Simulation summary

Q: What does PBE+D3(BJ) give for TiPtSe4 (P2/m) (at 8 GPa)?
A: The volume is 18.4 Å³ per atom.

Q: What does MACE-MPA-0 (machine-learned potential) give for Ga₂InBN₄ (Cm) (at 10 GPa)?
A: The volume is 10.4 Å³ per atom.

Task: estimate the MACE-MPA-0 (machine-learned potential) result for IrCoRu (P3m1) (remark: not the ground state).
Answer: volume 13.3 Å³ per atom

Task: estimate the DFT (r2SCAN) result for rhombohedral RbGeI3 (R3m).
Answer: volume 43.4 Å³ per atom
When RbGeI3 (Pm-3m) is measured, the volume is 43.07 Å³/atom (diffraction).